Calculated properties

| Compound | Symmetry | Case | lab value | Theory | Remark | Result |
|---|---|---|---|---|---|---|
| antifluorite rubidium selenide(1 1 0) surface | Fm3̄m | film 5.7 angstroms in thickness | - | PBE0@PBE | - | electron affinity 1.12 eV |
| Y2Sc2AlPN4 | Imm2 | (010) surface, 6.8 Å film | - | GGA-PBE | - | WF 3.05 eV |
| GaN₃Sc₂ | P3̄m1 | substitutional tin impurity at the gallium site (Sn_Ga), 1 in every 4 substituted | - | DFT-LDA | doubtful: it includes the strain energy of another functional's geometry | ΔE_sub 1.28 eV |
| Al₄GeO₈ | C2/m | - | - | SevenNet-0 (machine-learned potential) | - | B_0 165 GPa |
| Hf3W3C5N | P31m | - | - | PET-OMAD-S (machine-learned potential) | - | V/N 11.3 Å³ per atom |
| AgAuNiPd | Cm | - | - | SevenNet-l3i5 (machine-learned potential) | - | formation energy from the elements 0.04 eV/atom |
| HfN₃Zr₂(0 0 1) surface | I4/mmm | film 20.6 angstroms in thickness | - | r2SCAN meta-GGA | doubtful: it includes the strain energy of another functional's geometry | surface energy 1.67 J/m² |
| wurtzite cadmium sulfide | P6₃mc | - | band gap = 2.42 eV | GGA-PBE | - | calculated electronic band gap 1.07 eV |
| wurtzite gallium arsenide(112̄0) surface | - | film 6.0 angstroms in thickness | GaAs (cubic, F-43m): electron affinity = 4.07 eV | r2SCAN meta-GGA | - | electron affinity 4.46 eV |
| TiVCu3In3 | P4mm | neutral Ti vacancy, 32-atom cell, from the pure elements | - | SCAN | doubtful: it includes the strain energy of another functional's geometry | E_f 0.65 eV |
| Be₂Se₃Te₃Zn₄ | Cm | - | - | HSE06@PBE | - | calculated electronic band gap 2.28 eV |
| HfO₄V(1 0 0) surface | Cmmm | film 13.1 angstroms in thickness | - | GGA-PBEsol | - | N(E) within ~0.2 eV of E_F 0.185 states/eV per atom; near-E_F spin polarization 99.97 %; maximum atom-resolved spin moment 1.047 μB |
| HfNi₄W | - | film with its surfaces parallel to the (100) planes, ~8 Å thick ({001} of the parent tetragonal lattice), outermost Ni replaced by Fe | - | GGA-PBEsol | - | WF 4.36 eV |
| Al₂AsP | R3m | neutral aluminum antisite on the phosphorus site (Al_P), biaxial ε_∥ = +1% in (0001) ({111} in cubic indices), 64 atoms/cell, μ_i from the pure elements | - | SevenNet-0 (machine-learned potential) | - | E_f 2.72 eV |
| Al₄As₃Sb | P4̄3m | - | - | PET-OMat-S+D3(BJ) (machine-learned potential) | - | formation energy from the elements -0.30 eV/atom |
| otavite (cadmium carbonate) | - | neutral missing carbon atom (V_C), 30-site supercell | - | GGA-PBEsol | - | average nearest-neighbor outward relaxation at the defect site -0.481 Å; maximum atomic displacement in the host lattice 1.161 Å |
| BrCl₃Cs₂Rb₂ | Pmm2 | substitutional tellurium impurity at the chlorine site (Te_Cl) (next to 4 Br, 2 Cl, 4 Cs and 4 Rb), 8.33% Te doping, +0.8% biaxial strain in the (100) plane ({110} in the parent tetragonal cell) | - | PBE+D4 | - | total spin moment per cell 1 μB; maximum atom-resolved spin moment 0.913 μB |
| bulk Janus 3R-MoSSe | - | 2D sheet, 3-layer slab | - | DFT-LDA | doubtful | VBM depth below vacuum 4.00 eV |
| Pt₂Se₃Te | P3m1 | 2D sheet, 2-layer slab | - | GGA-PBE | - | N(E) within ~0.2 eV of E_F 0.252 states/eV per atom |
| GaInSSe | P6₃mc | 2D sheet, 1L | - | PBE+D3(BJ) | - | formation energy from the elements -0.50 eV/atom |
| wurtzite MgTe | P63mc | I substituting for Te, under -0.5% of biaxial strain in the (0001) plane, 1 in 18 | - | GGA-PBE | doubtful | total spin moment per cell 0.218 μB; maximum atom-resolved spin moment 0.005 μB |
| HfN₄Ti₃ | R3̄m | - | - | LAK | - | N(E) within ~0.4 eV of E_F 0.397 states/eV per atom |
| S₄SnTi(1 1 0) surface | Imma | film 5.1 angstroms in thickness | - | HSE06 hybrid DFT | - | VBM depth below vacuum 6.66 eV |
| cubic sodium thioantimonate(0 0 1) surface | - | film 7.1 angstroms in thickness | - | DFT-LDA | doubtful: it includes the strain energy of another functional's geometry | surface energy 0.40 J/m² |